| Compound | Symmetry | Case | Functional | Result | lab value |
|---|---|---|---|---|---|
| ordered Sn0.25Si0.25Ge0.5 | P-4m2, no. 115 | - | PET-MAD-S 1.6 (machine-learned potential) | V/N 25 A^3/atom | - |
| ordered Sc0.5Al0.5N | P4/mmm, no. 123 | (001) plane strained biaxially by -1% | GW (G₀W₀@PBE) | calculated minimum direct band gap 1.706 eV | - |
| Mg2TiO4 | P4122 | - | DFT-LDA | calculated minimum direct band gap 3.522 eV | - |
| In2AlP2As | Imm2 | - | GGA-PBEsol | cell length a 4.115 Å; unit cell dimension b 12.28 Å; cell parameter along the c axis 5.808 Å; density 4.453 g/cm3; nearest-neighbor distance averaged over all atoms 2.441 Å; minimum first-shell coordination distance d_min of As 2.471 Å | - |
| alpha-quartz-type aluminium orthophosphate | - | - | r²SCAN | cell length a 4.951 Å; cell parameter along the c axis 10.97 Å; density 2.610 g/cm3; minimum first-shell coordination distance d_min of Al 1.735 Å; maximum distance from Al to its first-shell neighbors 1.742 Å | a = 4.948, c = 10.95 Å (trigonal alpha-berlinite (alpha-quartz type), powder XRD), density = 2.63 g/cm³ (berlinite (trigonal), from lattice parameters) |
| Zr2PtNi | Amm2, no. 38 | - | r²SCAN | density of states N(E) averaged over approximately E_F ± 0.2 eV 0.515 states/eV per atom; Fermi velocity averaged over the Fermi surface 3.868 10⁵ m/s | - |
| Sr3GaNbO7 | I4mm | - | GGA-PBEsol | formation energy per atom -2.8 eV per atom | - |
| Hf2GeSiSe2 | P-4m2, no. 115 | - | GGA-PBEsol | elastic tensor component C44 92.46 GPa | - |
| MgCd3S2Se2 | P3m1, no. 156 | - | revPBE | formation energy per atom -0.8 eV per atom | - |
| InBNAs | P3m1, no. 156 | - | rev-vdW-DF2 | formation energy per atom 0.4 eV per atom | - |
| Hf5Zr2C7 | I4/mmm, no. 139 | (001) plane strained biaxially by -1% | PET-OMAD-S (machine-learned potential) | V/N 12 A^3/atom | - |
| InAl3O6 | R-3 | - | GGA-PBEsol | density 4.628 g/cm3; nearest-neighbor distance averaged over all atoms 1.890 Å; cell length a 4.880 Å; cell parameter along the c axis 15.23 Å; mean bond length between the In site and its 6 nearest neighbours 2.185 Å | - |